Benchmark for HfGeTe (P4/nmm)

Volume: calculated: AM05 20.93 Å³/atom; MS-PBEl 20.91 Å³/atom; rev-vdW-DF2 21.25 Å³/atom; r²SCAN+D4 21.23 Å³/atom; MACE-MPA-0 (machine-learned potential) 21.08 Å³/atom; DFT-LDA 20.24 Å³/atom; the RPA on the volume (on r²SCAN's orbitals) 20.99 Å³/atom; GGA-PBEsol 20.71 Å³/atom; optB88-vdW 22.3 Å³/atom; HSE06 hybrid DFT 21.23 Å³/atom; GGA-PBE 21.64 Å³/atom; PET-OMAD-S (machine-learned potential) 20.79 Å³/atom; r2SCAN meta-GGA 23.57 Å³/atom; TM 20.6 Å³/atom | measured: 21.22 Å³/atom (diffraction)
Lattice constant c: calculated: GGA-PBEsol 8.443 Å | measured: 8.5 Å
Density: calculated: r²SCAN+rVV10 9.91 g/cm³; GGA-PBEsol 10.11 g/cm³; r2SCAN meta-GGA 8.86 g/cm³; vdW-DF-cx 10.04 g/cm³; rev-vdW-DF2 9.86 g/cm³; GGA-PBE 9.68 g/cm³; r²SCAN+D4 9.03 g/cm³ | measured: 9.88 g/cm³ (tetragonal, X-ray density)
Lattice constant a: calculated: GGA-PBEsol 3.838 Å | measured: 3.87 Å